Computed values

compound  symmetry  case  functional  remark  result  measured
Al₆P₅As  P3m1  -  GFN1-xTB (tight binding)  -  polycrystalline shear modulus in the Voigt-Reuss-Hill approximation 35.64 GPa; Young's modulus (Voigt–Reuss–Hill average) 91.24 GPa; elastic modulus C11 121.4 GPa; elastic modulus C12 49.81 GPa; elastic modulus C13 34.98 GPa; elastic modulus C33 139.7 GPa  -
SnSi₅C₆  C2  biaxial ε_∥ = +1.6%, (100) plane  GFN1-xTB (tight binding)  doubtful  CBM effective mass 0.44 m_0  -
PbFBr  P4/nmm  -  DFT-r2SCAN  doubtful  cell volume per atom 22.5 Å³ per atom  volume 22.10 Å³/atom (diffraction)
YScTa₂O₈  P2  biaxial ε_∥ = -0.8%, (001) plane  DFT-PBEsol  -  unit cell dimension a 4.921 Å; b-axis lattice constant 5.606 Å; lattice parameter c 5.207 Å; mass per unit volume 7.225 g/cm3; mean nearest-neighbour distance 1.962 Å; distance from tantalum to the closest atom in its first coordination shell 1.885 Å  -
La₄MnFe₃Si₄  P4̄m2  -  DFT-PBEsol  -  E_form -0.60 eV per atom  -
hafnium germanate  Cmmm  -  rSCAN  -  CBM effective mass 0.37 m_0  -
TaMoTe4  P-6m2  -  PW91  -  N(E) within ~0.2 eV of E_F 0.542 states/eV per atom  -
w-BN  P63mc  at 4 GPa  GFN1-xTB (tight binding)  -  cell volume per atom 5.8 Å³ per atom  BN (F-43m) at ambient pressure: volume 5.91 Å³/atom (diffraction)
Hg₂Be₂S₃Se  P3m1  -  SevenNet-l3i5 (machine-learned potential)  -  incompressibility 60 GPa  -
AlNi₂Cu₂  R3̄m  -  PET-OMat-S (machine-learned potential)  -  cell volume per atom 11.9 Å³ per atom  -
fluorite-type PtSn₂  -  -  DFT (LDA)  doubtful  average Fermi velocity 8.826 10⁵ m/s  -
ZrTi₂TaSi₄  Pmmm  pressurized to 16 GPa  DFT-PBEsol  -  cell volume per atom 14.0 Å³ per atom  -
Sr2AsNbO6  P4/mmm  -  SevenNet-l3i5 (machine-learned potential)  -  polycrystalline shear modulus in the Voigt-Reuss-Hill approximation 64.18 GPa; Young's modulus (Voigt–Reuss–Hill average) 164.2 GPa; elastic modulus C11 261.8 GPa; elastic modulus C12 70.01 GPa; elastic modulus C13 70.67 GPa; elastic modulus C33 185.1 GPa  -
TiNbMo₂  C2/m  shear strain of +1.5% between the [001] and [010] directions  DFT-r2SCAN  -  N(E) within ~0.2 eV of E_F 1.054 states/eV per atom; average Fermi velocity 4.707 10⁵ m/s; E_strained − E_unstrained 0.783 meV per atom; stress in shear 1.032 GPa  -
Li₂MnFeO₄  P2  biaxial ε_∥ = -1.5%, (001) plane  DFT-PBE  -  magnetization M 0.00 μB per atom  -
LaAu₂Si₂  I4/mmm  biaxial ε_∥ = -0.5%, (001) plane  PET-MAD-S 1.6 (machine-learned potential)  -  E_strained − E_unstrained 0.511 meV per atom; average in-plane normal stress (+ tensile, − compressive) -0.849 GPa  -
Y₃ScO₆  R3  biaxial ε_∥ = +0.5%, (101̄0) plane  DFT (LDA)  -  E_strained − E_unstrained 0.482 meV per atom; average in-plane normal stress (+ tensile, − compressive) 1.167 GPa  -
Cr2O3  R-3c  +2.25% uniaxial strain along [11-20]  CHGNet 0.3.0 (machine-learned potential)  -  cell volume per atom 10.3 Å³ per atom  unstrained Cr2O3 (R-3c): volume 9.64 Å³/atom (diffraction)
Ag₆Ni₆MnO₁₄  R3̄  -  DFT-r2SCAN  -  largest on-site spin moment 3.070 μB  -
TiCo  Pm3̄m  -  TPSS  not the ground state; doubtful  spin polarisation near the Fermi level 64.05 %  -
SnGeTi₂O₈  P3  pressurized to 3 GPa  DFT (LDA)  -  directionally averaged hole effective mass (harmonic mean) 2.776 m_0  -
rocksalt indium nitride  -  at the lattice parameters of ScN  DFT (LDA)  -  calculated direct band gap 2.101 eV  unstrained InN (wurtzite, P63mc): band gap 0.7 eV (298 K, approximate)
WS2  P63/mmc  +3% biaxial strain in the (0001) plane, other dimensions held  PBE+D3(BJ)  -  E_strained − E_unstrained 27.70 meV per atom; average in-plane normal stress (+ tensile, − compressive) 8.159 GPa  -
La₃Si₂F  P4̄m2  -  DFT-PBE  -  cell volume per atom 27.7 Å³ per atom  -
ZnSn₂GeO₄  Cm  pressurized to 8 GPa  rev-vdW-DF2  -  unit cell dimension a 4.646 Å; b-axis lattice constant 4.441 Å; lattice parameter c 10.72 Å; mass per unit volume 6.814 g/cm3; mean nearest-neighbour distance 2.026 Å; distance from tin to the closest atom in its first coordination shell 2.071 Å  -
NiPt  R3̄m  -  DFT (LDA)  -  magnetization M 0.46 μB per atom  Ni0.5Pt0.5 (alloy, Fm-3m): saturation moment per atom 0.22 μB (average moment per atom)
hafnium silicate  Cmmm  -  B3LYP  -  calculated direct band gap 3.922 eV  -
InAlAsSb  P3m1  uniaxially strained by -2% along [112̄0]  DFT-r2SCAN  -  N(E) within ~0.2 eV of E_F 0.013 states/eV per atom  -
YGa2Al3N6  P3m1  -  DFT-r2SCAN  doubtful: the cell is unstable against strain in DFT  elastic modulus C11 317.5 GPa; elastic modulus C12 109.1 GPa; elastic modulus C13 96.44 GPa; elastic modulus C33 361.7 GPa; elastic modulus C44 -135.0 GPa  -
HgZnS₂  P3m1  at the lattice parameters of CdZnS₂  B3LYP  -  calculated direct band gap 1.757 eV  -
Ni3Ag3Sn2  P4mm  at 10 GPa  DFT-r2SCAN  -  cell volume per atom 14.6 Å³ per atom  -
WMo3S8  P-6m2  +1.5% uniaxial strain along [11-20]  PBE+D3(BJ)  -  unit cell dimension a 3.153 Å; lattice parameter c 24.12 Å; mass per unit volume 5.769 g/cm3; mean nearest-neighbour distance 2.397 Å; distance from tungsten to the closest atom in its first coordination shell 2.402 Å; d_max from W to its first coordination shell 2.414 Å  -